First-principles data

| crystal | space group | case | theory | remark | calculated Eg [eV] | lab value |
|---|---|---|---|---|---|---|
| orthorhombic Ag3LiS2 | Ibam | - | mBJ | - | 2.34 | - |
| rhombohedral ordered Cd0.5Hg0.5S | R3m | - | BLYP | doubtful: so small a gap may close between the k-points | 0.07 | - |
| monoclinic K4AgAuBi2 | C2/m | under biaxial strain of +1% in the (100) plane | r²SCAN | - | 1.24 | - |
| rhombohedral Ge5Si2C3 | R3m | +3.6% [0001]/[11-20] shear strain | GFN1-xTB (tight binding) | - | 0.00 | - |
| SiGe | P3m1 | - | GGA-PBE | - | 0.35 | Si0.5Ge0.5 (alloy, amorphous): optical gap = 1.43 eV (film, hydrogenated a-Si,Ge:H, about 50 at.% Ge, magnetron sputtered, Tauc plot) |
| trigonal SnSi5C6 | P3m1 | - | HSE06@PBE | - | 1.74 | - |
| monoclinic ordered NiGe0.375Si0.625 | Pm | under biaxial strain of -2.25% in the (001) plane | r²SCAN | - | 0.00 | - |
| h-BN | P63/mmc | ε_[1-100] = -3%, uniaxial | LDA | doubtful: the cell may not be fully relaxed | 3.42 | unstrained BN (hexagonal, P63/mmc): band gap = 6.0 eV |
| Ge2SSe | Amm2 | at 1 GPa | r²SCAN | - | 0.76 | Ge2SSe (alloy, Pnma) at ambient pressure: band gap = 1.38 eV (polarised absorption and photoreflectance) |
| tetragonal ordered Cd0.25Zn0.75O | P4/mmm | - | rev-vdW-DF2 | - | 0.00 | Cd0.25Zn0.75O (alloy, P63mc): band gap = 2.46 eV (film, near-band-edge luminescence) |
| tetragonal Cs2InBiCl6 | P4/mmm | keeping the Cs2AuBiCl6 lattice | revPBE+D3(BJ) | - | 0.00 | - |
| hexagonal In2GaAlO6 | P-6m2 | - | GGA-PBE | - | 1.90 | - |
| Lu2TaNbO8 | P2 | -0.75% uniaxial strain along [100] | WC | - | 3.48 | - |
| rutile TiO2 | P42/mnm | - | GW (G₀W₀@PBE) | - | 3.09 | band gap = 3.0 eV (rutile, bulk) |
| orthorhombic PbVCSn | Pmm2 | - | LAK | - | 0.00 | - |
| cubic K2SeBr6 | Fm-3m | - | GGA-PBE | - | 1.54 | - |
| monoclinic Ga3AlAs3Sb | Cm | - | GGA-PBEsol | - | 0.35 | - |
| hexagonal WSSe | P-6m2 | 1.5 GPa | HSE06@PBE | - | 0.90 | WSSe (P3m1): optical gap = 1.89 eV (film, 1 layer, 4 K, reflectance contrast and photoluminescence) |
| CdGeBr6 | - | ultrathin sheet | WC | - | 1.54 | - |
| rhombohedral Bi2Te2S | R-3m | - | HSEsol | - | 0.39 | band gap = 0.22 eV (polycrystal, from the Seebeck coefficient against temperature) |
| tetragonal InGaO3 | I4/mcm | 3 GPa | PBE+D3(BJ) | - | 0.47 | InGaO3 (β-Ga2O3 type, C2/m) at ambient pressure: band gap = 3.3 eV (approximate) |
| ZnV2O6 | C2/m | - | BLYP | - | 2.31 | ZnV2O6 (C2): optical gap = 2.09 eV (from a Tauc plot for an indirect gap, at an unstated temperature, by diffuse reflectance, on a powder) |
| MoS2 | - | sheet, +1.2% biaxial strain in its plane | HSE06@PBE | - | 1.95 | - |
| tetragonal ordered Ge0.9Si0.1 | I-4m2 | (001) biaxial strain, ε∥ = +2.4%, ε⊥ = 0 | GFN1-xTB (tight binding) | - | 0.00 | - |